Calculated properties

1. CdCoTi₂O₆ [Pmc2₁]: PBE+U atomic volume 10.8 Å^3/atom
2. RuTaO₄ [Cmmm], P = 5 GPa: PBEsol (remark: doubtful) atomic volume 10.9 Å^3/atom
3. RuNiPt₂ [P4/mmm]: RPBE atomic volume 14.6 Å^3/atom
4. Ge₂Sn [P-3m1]: PBE atomic volume 28.1 Å^3/atom
5. In₂AlP₃ [I-4m2]: GFN1-xTB (tight binding) atomic volume 24.6 Å^3/atom
6. MgCdSe2 [P3m1], +1.5% biaxial strain in the (11-20) plane: PET-OMat-S (machine-learned potential) atomic volume 28.8 Å^3/atom
7. Y₃Sc₂In₃N₈ [Cm]: PET-OMat-S (machine-learned potential) atomic volume 13.3 Å^3/atom
8. Ca₂ScNbO₆ [P4/mmm]: PBEsol atomic volume 12.7 Å^3/atom
9. YAgSTe [Pmm2], -1% biaxial strain in the (001) plane: PBEsol atomic volume 24.2 Å^3/atom
10. RuRhNiAl [F-43m]: PBEsol atomic volume 12.6 Å^3/atom
11. Cs₂FBr [P4/mbm]: PBEsol atomic volume 34.0 Å^3/atom
12. w-BN [P63mc], at 2 GPa: MS2 atomic volume 5.8 Å^3/atom; vs measured: BN (F-43m) at ambient pressure: volume = 5.91 Å³/atom (diffraction)
13. AuSb₂GaSe₅ [P3m1]: PBE+D3(BJ) atomic volume 23.3 Å^3/atom
14. zinc-blende SiGe, -1.6% biaxial strain parallel to (110): PBEsol atomic volume 20.7 Å^3/atom
15. Li₂TaNbSe₆ [R3]: PBEsol atomic volume 21.4 Å^3/atom
16. alpha-SnO [P4/nmm]: LDA atomic volume 16.7 Å^3/atom; vs measured: volume = 17.46 Å³/atom (diffraction)